Calculated properties

- NiAg3 (Pmmm, No. 47): MACE-MPA-0 (machine-learned potential) (remark: doubtful: it relaxed to a cell whose proportions differ from the given one's by over 8%) atomic volume 16.3 Å3/atom
- SnGeO4 (I-4m2, No. 119), under 5 GPa: r2SCAN lattice constant a 3.834 Å, unit-cell parameter c 9.581 Å, mass density 6.022 g/cc, average nearest-neighbor distance 1.906 Å, shortest O–neighbor distance in the first coordination shell 1.853 Å, distance from O to its farthest first-shell neighbor 2.083 Å
- FeB-type HfSi: r2SCAN atomic volume 16.9 Å3/atom; vs experimental value: volume = 16.97 Å³/atom (diffraction)
- GeSi7 (P3m1), -1.5% biaxial strain in the (10-10) plane: LDA strain energy per atom 6.106 meV per atom, average of the two in-plane principal stresses (tension taken as positive) -3.210 GPa
- rhombohedral Bi (R-3m, No. 166), +3% strain along [1-100], no Poisson relaxation: r2SCAN lowest zone-centre optic mode frequency (negative when imaginary) 83.03 cm-1
- Ti2Nb2C3N (Cmmm, No. 65): r2SCAN lattice constant a 6.226 Å, b-axis length 8.773 Å, unit-cell parameter c 3.102 Å, mass density 6.499 g/cc, average nearest-neighbor distance 2.173 Å
- Zn2CdSe2Te (Cmc21, No. 36): LDA atomic volume 25.3 Å3/atom
- In3AlP2Sb2 (Cm, No. 8): PBEsol (remark: without LO-TO splitting) highest phonon wavenumber at q = 0 (without LO–TO splitting) 341 cm-1
- Ag2GeTe2S (Cmc21): HSE06 calculated energy band gap 0.68 eV
- Ge3Si (P3m1, No. 156), biaxial ε∥ = -1%, (0001) plane: N12-SX calculated direct band gap 0.930 eV
- NaBVO4 (I-4, No. 82): r2SCAN lowest zone-centre optic mode frequency (negative when imaginary) 136.4 cm-1
- In5NP3As (Imm2), -1% uniaxial strain along [100]: PBEsol atomic volume 23.5 Å3/atom